First-principles data

Crystal, Symmetry, Case, Theory, Computed band gap [eV], measured
silver lead bromide AgPbBr3, "Pm, no. 6", "+2.4% biaxial strain parallel to (001), zero out-of-plane strain", HSE06, 3.36, -
ZrNbMo intermetallic, "Imma, no. 74", -, OFR2, 0.00, -
AgCuAl3 intermetallic, "I4mm, no. 107", -, optB88-vdW, 0.00, -
GeBiF5, "C2/c, no. 15", -, LDA, 2.90, -
magnesium mercury telluride Mg3HgTe4, "Cmmm, no. 65", -, LDA, 0.00, -
ZnAlSbS, R3m, -, CAM-B3LYP, 3.13, -
Ta2ZnAl, Amm2, +1% biaxial strain in the (001) plane, HSEsol, 0.00, -
ScAl2CNO, R-3m, -3% uniaxial strain along [11-20], mBEEF, 0.00, -
barium manganese antimonide BaMn2Sb2, "Fmmm, no. 69", -, PBEsol, 0.00, "BaMn2Sb2 (tetragonal ThCr2Si2-type, I4/mmm): band gap 0.41 eV (four-probe electrical resistivity)"
indium gallium phosphide InGa6P7, "R3m, no. 160", -1% isotropic strain within the (0001) plane, HSE06, 1.89, -
antiperovskite Ca3SnO, Pm-3m, +2.25% biaxial strain in the (110) plane, PBEsol, 0.00, -
Al3PSb2, "I-4m2, no. 119", -, TASK, 1.81, -